First-principles data

At the r2SCAN level, FeW<sub>2</sub>B<sub>6</sub> in R-3m shows a magnetic moment of 0.00 μ_B/atom.
At the derived from r2SCAN and from the RPA on formation and cohesion (on PBE's orbitals) level, RuBaH<sub>8</sub> in I-4m2 shows a formation energy correction (RPA) of 0.11 eV atom⁻¹.
At the r2SCAN level, Zn<sub>4</sub>NaAs<sub>3</sub> in P-3m1 shows a mass density of 5.12 g/cm^3, an energy relative to the most stable decomposition products of 28 meV per atom and a cohesive energy (E<sub>coh</sub>) of 2.28 eV atom⁻¹.
According to r2SCAN, RbTaS3 in Pna21 has a mass density of 4.10 g/cm^3, an energy relative to the most stable decomposition products of -27 meV per atom and a cohesive energy (E<sub>coh</sub>) of 4.85 eV atom⁻¹.
According to r2SCAN, Al<sub>2</sub>CuSi<sub>4</sub>O<sub>12</sub> in C2 has a volume of 21.6 Å3/atom.
At the r2SCAN+rVV10 level, Sn<sub>2</sub>BiSe<sub>2</sub>I<sub>3</sub> in C2/m shows an E<sub>f</sub> of -0.49 eV atom⁻¹.
According to r2SCAN, layered alpha-lithium metaaluminate has a volume of 8.0 Å3/atom. In the lab, LiAlO2 (P41212) shows a volume of 10.43 Å³/atom (345 K, diffraction).
At the r2SCAN level, Co<sub>3</sub>FeO<sub>8</sub>H<sub>4</sub> in Cm shows a G-modulus of 123 GPa and an elastic modulus (E) of 301 GPa.
At the r2SCAN level, CdTi<sub>2</sub>C MAX phase shows a magnetic moment of 0.00 μ_B/atom.
At the r2SCAN level, KIOF4 in P1 shows an E<sub>f</sub> of -1.87 eV atom⁻¹.
At the r2SCAN level, AcNa<sub>3</sub>O<sub>3</sub> in Pm-3m shows a mass density of 4.59 g/cm^3, an energy relative to the most stable decomposition products of 41 meV per atom and a cohesive energy (E<sub>coh</sub>) of 4.32 eV atom⁻¹.
According to DD-r2SCANH, vanadia in C2/m has a theoretical bandgap energy of 4.72 eV. As measured, V2O5 (Pmmn) has a band gap of 2.34 eV.
At the r2SCAN level, BaSiB<sub>2</sub>O<sub>6</sub> in P2<sub>1</sub> shows a mass density of 4.52 g/cm^3 and a cohesive energy (E<sub>coh</sub>) of 6.49 eV atom⁻¹.
At the a learned potential, harmonic, on a structure that the potential relaxed and DFT didn't level, ZnLi<sub>2</sub>O<sub>2</sub> in Cm shows a wavenumber of the lowest-lying q = 0 optical phonon computed with an ML potential (negative for an unstable mode) of 128 cm^-1, a highest zone-centre mode wavenumber from an ML force field neglecting LO/TO splitting of 656 cm^-1, a MLIP-predicted frequency of the softest cell-doubling mode (negative for an unstable mode) of 74 cm^-1, a MLIP minimum phonon frequency ω<sub>min</sub> (negative if imaginary, otherwise 0) of 0 cm^-1, a MLIP maximum phonon frequency of 744 cm^-1 and an average vibrational frequency calculated with a machine-learned force field of 391 cm^-1.
According to r2SCAN, calcium boride in Pm-3m has a magnetic moment of 0.00 μ_B/atom.
At the r2SCAN+U level, uranyl dichloride in I4<sub>1</sub>22 shows a theoretical bandgap energy of 2.69 eV.